DFT (r2SCAN) gives the Pt_Cu defect in Cu3Fe4LuO12 (Im-3, cubic) (sublattice concentration 1/6) (remark: doubtful) a lattice constant a of 7.305 Å, a mean distance from the doped site to its 4 nearest neighbours of 1.978 Å and a change in volume per atom of 1.638 %.

DFT-PBEsol gives ThCs2I6 (Fm-3m, cubic) a volume of 46.7 Å³/atom.

hybrid DFT (HSE06) gives a (110)-oriented RhNaK2F6 surface (Fm-3m, cubic) (11.8 Å thick layer) a theoretical smallest direct gap of 4.094 eV.

In the lab, BeO (P63mc) shows a volume of 6.90 Å³/atom (diffraction). DFT (r2SCAN) predicts that BeO (F-43m, cubic) has a volume of 6.8 Å³/atom.

DFT-PBEsol predicts that the neutral Bi_i defect in Bi2Sn2Cu3Au (P3m1, trigonal) (32 atoms/cell) has a density of states within about 0.4 eV of the Fermi level of 0.353 states/eV per atom.

r2SCAN+SOC predicts that the neutral Zr_i defect in Bi3Zr4 (I-43d, cubic) (28 atoms/cell) has a density of states within about 0.4 eV of the Fermi level of 0.655 states/eV per atom.

SevenNet-l3i5 (machine-learned potential) gives the neutral V_Sr defect (site 2 of 2) in AlAuSr2 (R3m, rhombohedral) (52-atom supercell, elemental reference states) a defect formation energy of 1.34 eV.

DFT (r2SCAN) predicts that a (100)-oriented Al2Ni3Co2 surface (C2/m, monoclinic) (3.7 Å thick layer) has a net moment of 0.61 μB/atom.

r2SCAN+D3(BJ) predicts that the Ca_Ru defect in layered perovskite RuSr2O4 (sublattice concentration 1/5) (remark: doubtful: the average over energy may be far from the value at the Fermi level itself, and can even change the other way) has a density of states within about 0.4 eV of the Fermi level of 0.434 states/eV per atom.

r2SCAN+rVV10 gives MnCa2Br6 (C2/m, monoclinic) (remark: doubtful) a hole mass (harmonic mean over directions) of 1.824 m_e.

hybrid DFT (HSE06) gives a neutral Nb vacancy in Nb2CN (Cmc21) (32-atom cell, from the pure elements) (remark: doubtful: it includes the strain energy of another functional's geometry) a defect formation energy of 4.60 eV.

hybrid DFT (HSE06) gives V2Ti4C3N3 (P3m1, trigonal) a density of states within about 0.4 eV of the Fermi level of 0.343 states/eV per atom.

DFT (LDA) predicts that AlTiN2 (I-42d, tetragonal) has a density of states within about 0.4 eV of the Fermi level of 0.517 states/eV per atom.

optB88-vdW gives AlMo5Nb6 (Immm, orthorhombic) (remark: doubtful: it includes the strain energy of another functional's geometry) an energy of formation of -0.15 eV/atom.

r2SCAN+rVV10 gives RhSrO6I (P312, trigonal) a hole mass (harmonic mean over directions) of 3.424 m_e.

hybrid DFT (HSE06) gives the neutral V_Cs defect (8-fold site) in AgCs3F4 (Immm, orthorhombic) (32-atom supercell, elemental reference states) (remark: doubtful: it includes the strain energy of another functional's geometry) a defect formation energy of 4.52 eV.

rMS-RPBEl predicts that the neutral Ca_i defect in Sn2Pt4LaCa (P-6m2, hexagonal) (32 atoms/cell) has a density of states within about 0.4 eV of the Fermi level of 0.434 states/eV per atom.

HISS predicts that Ga substituting for Zn in Ti3Zn2O (P4132) (1 in 8) has a density of states within about 0.4 eV of the Fermi level of 0.559 states/eV per atom.

DFT (r2SCAN) gives Al4La3 (Immm, orthorhombic) a density of 4.414 g/cm³, a mean distance to the nearest neighbour of 2.906 Å, a lattice constant a of 4.393 Å, a lattice constant b of 4.573 Å, a lattice constant c of 19.65 Å and a mean distance from Al to its 2 nearest neighbours of 2.603 Å.

PET-OMat-S (machine-learned potential) gives CuNi3Ti2 (P-3m1, trigonal) (remark: without LO-TO splitting) a top optical phonon of 276 cm-1.

MACE-MPA-0 (machine-learned potential) gives the (110) surface of BaB6 (Pm-3m) (12.0 Å film) a surface energy of 1.88 J/m2.

vdW-DF2 predicts that the neutral V_As defect (site 3 of 6) in Al6GaAs6Sb (Cm, monoclinic) (42 atoms/cell) (remark: doubtful) has a net spin moment of the cell of 0.497 μB and a largest spin moment on one atom of 0.037 μB.

DFT (r2SCAN) gives the S_Se defect in a sheet of Sn2Te2Se (sublattice concentration 1/7) a substitution energy of 0.08 eV.

r2SCAN+D4 gives ordered In0.4Ga0.2Al0.4As (Imm2, orthorhombic) a theoretical band gap of 1.11 eV.